Calculated properties

formula; symmetry; measured; functional; enthalpy of formation [eV per atom]
ZnCN2 (zinc carbodiimide); #119; -; r2SCAN+rVV10; -0.16
FeNi4Zn3; #123; -; r²SCAN; -0.20
Cu3Au-type Pt3Sn; -; formation enthalpy -200 kJ/mol (give or take 0.022, at 298 K, by direct calorimetry); r2SCAN+rVV10; -0.41
Ni9ScU2; #160; -; r²SCAN; -0.29